formula & space group & theory & B0 [GPa] & observed \\
\hline
Al2SiO5 & Cmcm & r2SCAN & 237 & Al2SiO5 (sillimanite, Pnma): bulk modulus = 164 GPa (with K' = 5.0) \\
CdZnGe₂AsP₃ & P1 & r2SCAN & 75 & - \\
ZrNb₁₀N & P4/nmm & r2SCAN & 182 & - \\
Co₄SiO₈ & F-43m & r2SCAN+U & 184 & - \\
K3Na3MgMn12Ga4As12Te4 & P-3m1 & r2SCAN & 36 & - \\
GdBO3 & C2/c & r2SCAN & 171 & GdBO3 (monoclinic pseudo-vaterite, C2/c): bulk modulus = 170 GPa (nanostructure, 300 K, synchrotron powder XRD in diamond anvil cell) \\
Cs₂NaFeF₆ & Fm-3m & r2SCAN & 43 & - \\
TiV₃B₄ & Pmm2 & PBEsol & 269 & - \\
Mg₃BeS₄ & I-42m & r2SCAN & 68 & - \\
CuPN2 & I-4m2 & r2SCAN & 211 & - \\
Y₄ZrRh₂N & C2/c & PBEsol & 98 & - \\
Ca₄CrIrV₂O₁₂ & P-1 & r2SCAN+U & 198 & - \\
Ta2Nb2Re3 & I4/mmm & PBEsol & 279 & - \\
Ba3SrGa3Al3O12Te & R3c & r2SCAN & 81 & - \\
NaLu6Bi2MgTe6 & P3m1 & r2SCAN & 49 & - \\
BeGa₂S₄ & I-4 & r2SCAN+rVV10 & 62 & - \\
Na₂YO₂ & P-3m1 & r2SCAN+rVV10 & 49 & - \\
PtAuInBi & P2₁/m & r2SCAN & 98 & - \\
Al₄As₂S₃ & C2 & r2SCAN & 51 & - \\
CuAl2-type iron digermanide & - & r2SCAN & 117 & - \\
Ni3Be2Si4 & Imm2 & r2SCAN & 162 & - \\
Ge₃Sb₄Se₉S₃ & R3c & r2SCAN & 25 & - \\
Y₄NiRh₃BiTe₃ & R3m & r2SCAN+rVV10 & 104 & - \\
chromium dioxide & Pbcn & r2SCAN+rVV10 & 248 & CrO2 (P42/mnm): bulk modulus = 235 GPa (powder, high-pressure X-ray diffraction) \\